Calculated properties

Within r2SCAN+SOC, YRu2GeSi (space group #42) is found to have an atomic volume of 17 Å^3/atom.
ordered Mg0.75Zn0.25O (space group #156) ((0001)-plane biaxial strain: +1.5%) was studied in DFT-LDA, where its atomic volume equals 12 Å^3/atom.
Within DFT (PBEsol), Ru3Co2Al5 (space group #123) is found to have an atomic volume of 12 Å^3/atom.
SrZnO2 (strontium zinc oxide) (space group #62) (under 8 GPa) was studied in rigid-ion Morse (force field), where its atomic volume equals 13 Å^3/atom. When SrZnO2 (Pnma) at ambient pressure is measured, the volume is 13.90 Å³/atom (diffraction).
Cu2Te2S (space group #12) ((001)-plane biaxial strain: +1.5%) was studied in HSE06 hybrid DFT, where its atomic volume equals 23 Å^3/atom.
BaSr2CaSe4 (space group #65) was studied in PET-OMat-S+D3(BJ) (machine-learned potential), where its atomic volume equals 30 Å^3/atom.
Within HSE06 hybrid DFT, MgRh2ZnGa2 (space group #164) is found to have an atomic volume of 14 Å^3/atom.
Within r2SCAN+D3(BJ), CoAsO4 (space group #12) is found to have an atomic volume of 10 Å^3/atom.
ScAlO3 (space group R3c) was studied in MACE-MPA-0 (machine-learned potential), where its atomic volume equals 10 Å^3/atom. When ScAlO3 (Pnma) is measured, the volume is 9.30 Å³/atom (293 K, diffraction).
Within HSE06 hybrid DFT, Al4PN2Sb (space group #6) is found to have an atomic volume of 16 Å^3/atom.
Within DFT (PBEsol), CaZnSn (space group #186) (under 0.5 GPa) is found to have an atomic volume of 23 Å^3/atom. As measured, CaZnSn (P63mc) at ambient pressure has a volume of 23.86 Å³/atom (diffraction).
Within HSE06+D3(BJ), ordered GaBr0.25Cl0.75 (space group #8) (remark: doubtful: it relaxed to a cell whose proportions differ from the given one's by over 8%) is found to have an atomic volume of 26 Å^3/atom.
Within DFT (PBEsol), ordered Mg0.6Hg0.4Te (space group #160) (under 2 GPa) is found to have an atomic volume of 32 Å^3/atom.
Within DFT (PBEsol), KClF (space group #139) is found to have an atomic volume of 22 Å^3/atom.
Within SCAN+rVV10, RbMgSbI6 (space group #149) is found to have an atomic volume of 44 Å^3/atom.
Si (silicon) (space group #11) (under 2 GPa) was studied in r2SCAN meta-GGA, where its atomic volume equals 20 Å^3/atom. In experiments on Si (Fd-3m) at ambient pressure, the volume is 20.02 Å³/atom (298 K, diffraction).
Li2PbI4 (space group #12) was studied in SCAN, where its atomic volume equals 38 Å^3/atom.
Within rev-vdW-DF2, ordered AlP0.2As0.8 (space group #119) is found to have an atomic volume of 23 Å^3/atom.
TiAuB (space group #63) was studied in PET-OMAD-S (machine-learned potential), where its atomic volume equals 12 Å^3/atom.
In2Ga5As7 (space group #160) was studied in PET-OMAD-S (machine-learned potential), where its atomic volume equals 24 Å^3/atom.
Within vdW-DF2, Mg5NbO6 (space group #12) (remark: doubtful: a missing or small moment may come from starting with too little spin, or none) is found to have an atomic volume of 10 Å^3/atom.
Within r2SCAN meta-GGA, SrMg2Ti2O7 (space group #44) (under 8 GPa) is found to have an atomic volume of 11 Å^3/atom.
Within DFT (PBEsol), chalcopyrite silver indium selenide is found to have an atomic volume of 27 Å^3/atom. Experiment gives it a volume of 27.27 Å³/atom (diffraction).
Within DFT (PBEsol), LuScInF7 (space group #38) is found to have an atomic volume of 15 Å^3/atom.